Computed values

compound & space group & case & functional & volume [Å^3/atom] & expt. \\
\hline
Fe(OH)F2 & I4_122 & - & r2SCAN+U & 14 & - \\
Zr3Ni3Zn3H2 & P-62m & - & r²SCAN & 13 & - \\
CsKSnI6 & P3 & - & r2SCAN+rVV10 & 44 & - \\
Hf2Co & Fd-3m & spin polarization neglected & r²SCAN & 18 & - \\
V2O3 & C2/c & - & r²SCAN & 10 & volume = 10.01 Å³/atom (diffraction) \\
Rb2Pb2S3 & I213 & - & PBE & 39 & - \\
Sr3WN4 & P-421c & - & PBE & 18 & - \\
Y3FeCd3Sb2 & P-62m & - & PBE & 24 & - \\